Calculated properties

HSE06 gives BaSr<sub>16</sub>Bi<sub>7</sub>Sc<sub>7</sub>WO<sub>48</sub> [P-1] an average volume per atom of 14.0 Å³ per atom.
r2SCAN predicts that BaSrGeO4 [Pnma] has an average volume per atom of 15.7 Å³ per atom.
r2SCANh gives In16RuMo7O48 [Cmmm] an average volume per atom of 12.2 Å³ per atom.
r2SCAN gives Ta<sub>8</sub>N<sub>13</sub> [Amm2] an average volume per atom of 12.9 Å³ per atom.
HSE06 predicts that Cs<sub>2</sub>KGdH<sub>6</sub> [Fm-3m] has an average volume per atom of 23.1 Å³ per atom.
r2SCAN+rVV10 gives Rb<sub>3</sub>NbTeS<sub>3</sub> [Pmc2<sub>1</sub>] an average volume per atom of 34.3 Å³ per atom.
r2SCAN gives W<sub>10</sub>Ge<sub>2</sub>C<sub>9</sub> [P-6m2] an average volume per atom of 11.3 Å³ per atom.
r2SCAN predicts that NaSn2F5 [P42/nbc] has an average volume per atom of 17.2 Å³ per atom. In the lab, NaSn2F5 (P42/nbc) shows a volume of 17.40 Å³/atom (diffraction).
r2SCAN predicts that Li<sub>6</sub>ZnO<sub>4</sub> [Cmcm] has an average volume per atom of 9.0 Å³ per atom.
r2SCAN predicts that niobium(III) oxide [C2/c] has an average volume per atom of 11.6 Å³ per atom.
r2SCAN gives TiInB [P-6m2] an average volume per atom of 15.1 Å³ per atom.
r2SCAN predicts that Ti<sub>8</sub>CuC<sub>3</sub>N<sub>4</sub> [P4<sub>3</sub>32] has an average volume per atom of 10.4 Å³ per atom.